NaCl-type CeP: theory against experiment

### Density
| source | value | notes |
|---|---|---|
| r2SCAN+rVV10 | 5.55 g/cm³ | calculated |
| DFT-PBE | 5.81 g/cm³ | calculated |
| DFT (r2SCAN) | 5.46 g/cm³ | calculated |
| DFT-PBEsol | 6.1 g/cm³ | calculated |
| experiment | 5.56 g/cm³ | X-ray |
| experiment | 5.506 g/cm³ | X-ray |

### Lattice constant a
| source | value | notes |
|---|---|---|
| DFT-PBEsol | 5.711 Å | calculated |
| experiment | 5.909 Å | NaCl type |

### Volume
| source | value | notes |
|---|---|---|
| PBE+D3 | 23.78 Å³/atom | calculated |
| r2SCAN+rVV10 | 25.61 Å³/atom | calculated |
| DFT-PBE | 24.46 Å³/atom | calculated |
| SevenNet-l3i5 (machine-learned potential) | 24.36 Å³/atom | calculated |
| DFT-PBEsol | 23.29 Å³/atom | calculated |
| DFT (r2SCAN) | 26.01 Å³/atom | calculated |
| experiment | 25.63 Å³/atom | diffraction |